compound  space group  system  lab value  functional  remark  result
Cu2SnBr6  R-3  sheet, 2 layers  -  HISS  -  ionization energy 7.26 eV
Cu2GeSe3  Cmc21  (100) surface, 5.8 Å film  bulk Cu2GeSe3 (Imm2): band gap 0.78 eV  HSE  -  computed direct gap Eg,dir 2.010 eV
YPd2ZnGa2  P-3m1  -  -  optPBE-vdW  -  computed band-gap energy 0.00 eV
MnFe2Ni2  R-3m  (0001) surface, 4.0 Å film  -  PBEsol+SOC  doubtful: it includes the strain energy of another functional's geometry  γ_surf 2.39 J/m^2
Ti5Zn4Al(110)  P4/mmm  t_film = 5.9 Å  -  GGA-PBEsol  -  computed band-gap energy 0.00 eV
CoPt3  Pmmm  Ir_Co center, site fraction 1/8  -  r²SCAN  -  density of states within about 0.4 eV of the Fermi energy 1.002 states/eV per atom; near-EF spin polarization -19.27 %; net spin magnetic moment per cell 22.36 μB; max. atomic spin moment ms 2.288 μB
L12 VCo3  -  W_V center, site fraction 1/8  -  mBEEF  -  energy of substitution 0.59 eV
In2BiTe  Cmcm  (001) surface, 12.4 Å film  -  r²SCAN  -  average nearest-neighbor distance 2.949 angstrom; geometric slab thickness excluding atomic radii 10.14 angstrom; shortest interatomic contact 2.883 angstrom
AuBiAs  P213  (001) surface, 6.6 Å film  -  BEEF-vdW  -  ionization energy 4.78 eV
TiGeO4  I41md  neutral Ge vacancy, 48-atom cell, from the pure elements  -  WC  doubtful: it includes the strain energy of another functional's geometry  formation energy E_f 9.93 eV
B3P2As(11-20)  P3m1  t_film = 4.9 Å  -  HSE  -  computed band-gap energy 0.00 eV
ordered LaCuAl2.5Ga0.5  Amm2  -  -  MACE-MPA-0 (machine-learned potential)  -  Hill-averaged shear modulus GH 51.09 GPa; VRH-averaged elastic modulus E 125.8 GPa; largest normal-mode wavenumber at the simulation cell's Brillouin-zone center 313.5 cm^-1; energy of mixing ΔE_mix (reference states: LaCuGa3 and LaCuAl3, both in space group I4mm) -19.16 meV/atom; Hill-averaged Poisson ratio 0.232; isotropic aggregate VP 5.333 km/s
Na5HCl4  I4/mmm  -  -  GGA-PBEsol  -  formation energy from the elements -1.50 eV per atom
ordered In0.75Al0.25As0.5Sb0.5  Amm2  neutral Va_Sb center, 32-atom supercell, referenced to the pure elements  -  GGA-PBEsol  -  formation energy E_f 2.14 eV
ordered Sc0.875Al0.125N  Pmmm  neutral Va_Sc center (site 4 of 4), 32 atoms per supercell  -  GGA-PBEsol  -  computed largest energy gap near the Fermi level 0.409 eV; computed gap between the highest occupied and lowest unoccupied levels 0.000 eV
Ba4Mg4As3PO2  Amm2  -  -  M06-SX  doubtful: it includes the strain energy of another functional's geometry  energy of mixing ΔE_mix (reference states: Ba2Mg2As2O and Ba2Mg2P2O, both in space group I4/mmm) 1.345 meV/atom